Simulation summary

Crystal & Symmetry & Case & Theory & Remark & Result & experiment \\
\hline
Mg-Zr-Ni-Zn compound MgZrNiZn & F$\bar{4}$3m & - & r2SCAN+rVV10 & - & density ρ 6.26 g cm⁻³; cohesive energy 3.88 eV/atom; density of states at the Fermi level 0.478 per eV per atom & - \\
vanadium rhodium germanide (VRhGe) & Pnma & - & r2SCAN & - & compression modulus 168 GPa & - \\
cesium protactinium selenide (CsPaSe$_3$) & Cmcm & - & r2SCAN+rVV10 & - & cell volume per atom 33 Å3/atom & - \\
SrMg2N2 & P-3m1 & - & AFQMC on cohesion (against r2SCAN) & - & AFQMC correction to E$_{coh}$ -0.06 eV/atom & - \\
beryllium iron aluminum oxide (Be$_2$FeAlO$_4$) & P$\bar{3}$m1 & - & r2SCAN+U & - & shear modulus G 132 GPa; modulus of elasticity in tension 325 GPa & - \\
UOsSn & F-43m & - & PBE & - & maximum atomic magnetic moment μ$_{max}$ 1.61 μ_B; volume magnetization μ$_{0M}$ 0.32 T; spin polarization ratio at the Fermi energy (absolute value) 12 %; FM stabilisation energy against the most favourable competing order 64 meV per magnetic atom & - \\
U-Ga compound U$_4$Ga$_{13}$ & Im$\bar{3}$m & - & PBE & - & maximum atomic magnetic moment μ$_{max}$ 2.19 μ_B; volume magnetization μ$_{0M}$ 0.00 T; spin polarization ratio at the Fermi energy (absolute value) 0.0 %; FM stabilisation energy against the most favourable competing order -119 meV per magnetic atom & - \\
niobium molybdenum oxide (NbMoO$_4$) & Cmmm & - & r2SCAN+U & - & maximum atomic magnetic moment μ$_{max}$ 1.70 μ_B; volume magnetization μ$_{0M}$ 0.00 T; FM stabilisation energy against the most favourable competing order -69 meV per magnetic atom & - \\
magnesium beryllium fluoride (MgBeF$_4$) & Cmcm & - & r2SCAN0 & - & calculated min. direct gap 11.18 eV; density ρ 2.73 g cm⁻³; decomposition energy (negative if stable) 52 meV/atom & - \\
yttrium platinum antimonide (YPtSb) & P6$_3$mc & treated as non-magnetic & PBE & - & enthalpy of formation -1.2 eV/atom & - \\
Y4Ag4O9 & Pm & - & r2SCAN & - & enthalpy of formation -2.3 eV/atom & - \\
magnesium iron chromium oxide (MgFeCrO$_4$) & Imma & - & PBE & - & maximum atomic magnetic moment μ$_{max}$ 3.44 μ_B; volume magnetization μ$_{0M}$ 0.32 T; FM stabilisation energy against the most favourable competing order -272 meV per magnetic atom & - \\
chromium vanadium oxide (Cr$_3$V$_3$O$_{10}$) & P$\bar{1}$ & - & r2SCAN+U & - & density ρ 4.82 g cm⁻³; decomposition energy (negative if stable) 17 meV/atom & - \\
Y-Pd-Ga compound YPd$_2$Ga$_2$ & I4/mmm & - & r2SCAN & - & calculated band gap 0.0 eV & - \\
Mg-Nb-Co compound MgNbCo$_2$ & Fm$\bar{3}$m & - & r2SCAN & - & density ρ 7.00 g cm⁻³; decomposition energy (negative if stable) 13 meV/atom; cohesive energy 4.45 eV/atom; density of states at the Fermi level 0.35 per eV per atom & - \\
LiFe$_2$SbO$_6$ & Pnn2 & - & r2SCAN+U & - & cell volume per atom 11 Å3/atom & - \\
copper molybdenum telluride (Cu$_2$MoTe$_4$) & I$\bar{4}$2m & - & r2SCAN+rVV10 & - & calculated offset of the lowest direct gap above the band gap E$_g$ in a free-standing single layer 0.48 eV; isolated-layer ionization energy IE (work function if metallic) 4.80 eV; vacuum level offset ΔE$_{vac}$ between the two sides of an isolated layer 0.00 eV; calculated E$_g$(monolayer) − E$_g$(bulk) 0.03 eV; isolated-layer net areal moment density m/A 0 μB per nm² & - \\
Cs2ThBr6 & Fm-3m & - & HSE06 & - & calculated min. direct gap 5.25 eV; calculated band gap in the presence of spin-orbit coupling 5.09 eV & - \\
Mg$_4$TiSiO$_8$ & Pmn2$_1$ & - & r2SCANh & - & magnetization M 0.0 Bohr magnetons per atom & - \\
radium barium tantalum oxide (RaBa$_3$Ta$_2$O$_9$) & P321 & - & PBEsol & - & density ρ 7.46 g cm⁻³ & - \\
Cs$_2$Ba(O$_2$)$_2$ & I$\bar{4}$2d & - & HSE06 & - & calculated min. direct gap 4.21 eV & - \\
Nd-Mn-Sn compound NdMn$_6$Sn$_6$ & Immm & - & r2SCAN & 4f moments left out & magnetization M 1.6 Bohr magnetons per atom & saturation moment per atom = 1.154 μB (2 K, magnetization isotherms) \\
RbB5C & I4/mmm & - & r2SCAN & - & density ρ 3.46 g cm⁻³; decomposition energy (negative if stable) -10 meV/atom; cohesive energy 5.72 eV/atom & - \\
sodium manganese selenide (Na$_2$MnSe$_3$) & C2/m & - & r2SCAN+rVV10 & - & density ρ 4.34 g cm⁻³; decomposition energy (negative if stable) 11 meV/atom; cohesive energy 3.30 eV/atom & - \\